DFT results

compound & space group & case & functional & remark & result & expt. \\
\hline
Mn4P2O9 & Pnma & - & r2SCAN meta-GGA & - & minimum optical phonon frequency ω$_{min}$ at the Γ point (imaginary modes negative) 48.27 cm^-1 & - \\
IrBaSiO$_6$ & P312 & - & PBEsol+SOC & - & DOS near E$_F$ (about ±0.2 eV) 0.459 states/eV per atom; largest atomic spin magnetic moment 0.539 μ_B; maximum absolute local orbital moment 0.123 μ_B & - \\
UFe4Al & F-43m & - & rVV10 & doubtful & volume 14.0 Å^3/atom & - \\
Ba$_5$Sb$_2$OS & P4/mmm & - & MACE-MPA-0 (machine-learned potential) & - & formation energy per atom -1.59 eV atom⁻¹ & - \\
ScPO4 & P6222 & on the lattice of AlPO4 & r2SCAN meta-GGA & - & m$_e$* 0.63 m_0 & - \\
C$_{28}$H$_{12}$F$_4$N$_4$O$_2$S$_2$ & P$\bar{1}$ & P = 4 GPa & rVV10 & doubtful: the cell isn't fully relaxed & volume 9.4 Å^3/atom & C28H12F4N4O2S2 (P-1) at ambient pressure: volume = 11.58 Å³/atom (298 K, diffraction) \\
NaSbV$_4$O$_{12}$ & P$\bar{1}$ & - & r2SCAN meta-GGA & - & harmonic mean of the directional hole effective masses 3.820 m_0 & - \\
wurtzite-derived BeSiN$_2$ & - & - & r2SCAN meta-GGA & - & volume 8.4 Å^3/atom & volume = 8.36 Å³/atom (diffraction) \\
Bi$_5$Ga$_2$In$_3$ & P4/mmm & - & DFT (PBEsol) & - & density 9.493 g/cc; ⟨d$_{NN}$⟩ 3.217 Å; cell parameter a 3.741 Å; lattice parameter c 19.11 Å; mean first-shell distance ⟨R⟩ for the Bi site 3.442 Å & - \\
C$_3$H$_9$IPb & P2$_1$/m & - & HSE06+BSE & - & binding energy E$_{bind}$ of the lowest momentum-direct exciton 0.873 eV; first bright exciton energy E$_X$ 3.175 eV; n at 589 nm including e–h interaction 2.303 & - \\
InAlMn$_2$N & P4/mmm & - & DFT (PBEsol) & - & density 6.941 g/cc; ⟨d$_{NN}$⟩ 2.143 Å; cell parameter a 4.060 Å; lattice parameter c 3.856 Å; Al-site bond length averaged over the 2 nearest neighbours 1.928 Å & - \\
TiAlAgTe$_4$ & I$\bar{4}$ & - & MACE-MPA-0 (machine-learned potential) & - & G$_{VRH}$ 7.04 GPa; modulus of elasticity (Hill average) 18.40 GPa; C$_{11}$ 18.67 GPa; C$_{12}$ 10.07 GPa; C$_{13}$ 16.94 GPa; C$_{33}$ 35.30 GPa & - \\
BaSrPt2Al3 & Cm & - & r2SCAN meta-GGA & - & calculated band gap 0.00 eV & - \\
MoAlO2 & R-3m & - & optB88-vdW & - & DOS near E$_F$ (about ±0.2 eV) 0.269 states/eV per atom; mean Fermi speed 6.433 10⁵ m/s & - \\
M'-LuTaO4 & P2/c & - & WC & - & calculated smallest direct gap 4.321 eV & - \\
SnAu$_5$ & R32 & -4.5% (11$\bar{2}$0) biaxial strain & OFR2 & - & calculated band gap 0.00 eV & unstrained SnAu5 (R32): band gap = 0 eV (a metal, no gap) \\
Ga$_3$In$_4$P$_3$As$_4$ & R3m & P = 3 GPa & PET-OMat-S (machine-learned potential) & - & volume 24.6 Å^3/atom & - \\
Y$_2$SiGe & Amm2 & - & r2SCAN meta-GGA & - & K$_0$ 89 GPa & - \\
thiourea (CH$_4$N$_2$S) phase VI & Pnma & - & rVV10 & - & m$_e$* 1.86 m_0 & - \\
Zn$_4$KP$_3$ & R$\bar{3}$m & - & HSE12 & - & calculated smallest direct gap 1.662 eV & - \\
TaW3SSe7 & P3m1 & -0.5% uniaxial strain along [11-20] & SCAN+rVV10 & - & calculated band gap 0.00 eV & - \\
Cu$_2$AgRu & P2/m & with the lattice vectors of NiAgCu$_2$ & PBEsol+SOC & - & DOS near E$_F$ (about ±0.2 eV) 0.663 states/eV per atom & - \\
NbCoCu4 & F-43m & +3% biaxial strain in the (001) plane, other dimensions held & DFT (PBEsol) & doubtful: the average over energy may be far from the value at the Fermi level itself, and can even change the other way & DOS near E$_F$ (about ±0.2 eV) 0.436 states/eV per atom & - \\
Ga$_2$AgPSe$_2$ & I$\bar{4}$m2 & - & HSE06 hybrid DFT & - & onset energy of strong light absorption (abs. coeff. 10/μm) 2.814 eV; reflectance at 589 nm 25.44 %; n(589 nm) 3.023; extinction coefficient κ (λ = 589 nm) 0.184; n(193 nm) 2.464; extinction coefficient κ (λ = 193 nm) 1.936 & - \\